{"compound": "monoclinic Cs2Mn(AsO4)(CO3)", "space_group": "P2_1/m", "method": "r2SCAN+U", "mean electron effective mass [m_e]": 22.00}
{"compound": "orthorhombic MgCdNp2O8", "space_group": "Cmmm", "method": "r²SCAN", "hole mass (along a) [m_e]": 37, "hole mass (along b) [m_e]": 37, "hole mass (along c) [m_e]": 45}
{"compound": "vacancy-ordered double perovskite Rb2PdCl6", "space_group": "Fm-3m", "experiment": "volume 27.69 Å³/atom (diffraction)", "method": "r2SCAN+rVV10", "volume [Å³/atom]": 26.1}
{"compound": "Sc3Zn8Al", "space_group": "R3m", "method": "r²SCAN", "electrons per atom (filled shells, Sc 3d)": 2.2, "band centre from the Fermi level (filled shells, Sc 3d) [eV]": -1.68, "electrons per atom (filled shells, Zn 3d)": 10, "band centre from the Fermi level (filled shells, Zn 3d) [eV]": -7.74, "electrons per atom (filled shells, Al 3p)": 3.1, "band centre from the Fermi level (filled shells, Al 3p) [eV]": -3.51}
{"compound": "tetragonal Y5Sb4P", "space_group": "I4/mmm", "method": "r2SCAN+rVV10", "permittivity at 633 nm (ε1)": 8.1, "permittivity at 633 nm (ε2)": 11}
{"compound": "triclinic C18H14Cl2PdSe2", "space_group": "P-1", "method": "r2SCAN+rVV10", "electrons per atom (filled shells, Pd 4d)": 8.9, "band centre from the valence band top (filled shells, Pd 4d) [eV]": -1.95, "electrons per atom (filled shells, C 2p)": 3.1, "electrons per atom (filled shells, H 1s)": 0.7, "band centre from the valence band top (filled shells, H 1s) [eV]": -5.86, "electrons per atom (filled shells, Se 4p)": 3.7}
{"compound": "monoclinic CsBeCl3", "space_group": "C2/m", "method": "r2SCAN+rVV10", "mean electron effective mass [m_e]": 0.46}
{"compound": "orthorhombic Cs2KInBi2", "space_group": "Ibam", "method": "HSE06", "calculated least direct gap [eV]": 0.90, "calculated band gap with spin-orbit coupling [eV]": 0.29, "calculated least direct gap with spin-orbit coupling [eV]": 0.37}
{"compound": "monoclinic Pt3Ga2Sn", "space_group": "P2_1/m", "method": "r²SCAN", "reflectance (450 nm) [%]": 49, "reflectance (550 nm) [%]": 50, "reflectance (633 nm) [%]": 52, "reflectance (650 nm) [%]": 53}
{"compound": "orthorhombic SrGdCuTe3", "space_group": "Cmcm", "method": "r2SCAN+rVV10", "electrons per atom (filled shells, Gd 5d)": 2.0, "electrons per atom (filled shells, Gd 4f)": 7.1, "band centre from the valence band top (filled shells, Gd 4f) [eV]": -5.47, "electrons per atom (filled shells, Cu 3d)": 9.8, "band centre from the valence band top (filled shells, Cu 3d) [eV]": -2.18, "electrons per atom (filled shells, Te 5s)": 1.8}
{"compound": "hexagonal Nb3B2S", "space_group": "P6_3/mmc", "method": "r²SCAN", "absorption of a small sphere in water (400 to 700 nm) [μm²/μm³]": 13, "absorption of a small sphere in water (700 to 1350 nm) [μm²/μm³]": 5.8}
{"compound": "LiAgHgI4", "space_group": "I-4", "method": "r2SCAN+rVV10", "mean electron effective mass [m_e]": 0.44}
{"compound": "tetragonal Co4Ni15Pt", "space_group": "P4/mmm", "method": "r²SCAN", "volume [Å³/atom]": 10.9}
{"compound": "tetragonal Hf4FeBi2", "space_group": "I4/mcm", "method": "r²SCAN", "net magnetic moment [μB/atom]": 0.20}
{"compound": "monoclinic Ni3GeS4", "space_group": "C2", "method": "r²SCAN", "elastic constant (C11) [GPa]": 134, "elastic constant (C12) [GPa]": 67.1, "elastic constant (C13) [GPa]": 50.1, "elastic constant (C22) [GPa]": 104, "elastic constant (C23) [GPa]": 67.3, "elastic constant (C33) [GPa]": 140}
{"compound": "tetragonal molybdenum monoboride", "method": "r²SCAN", "mean interband ε2 from 800 to 2500 nm": 54}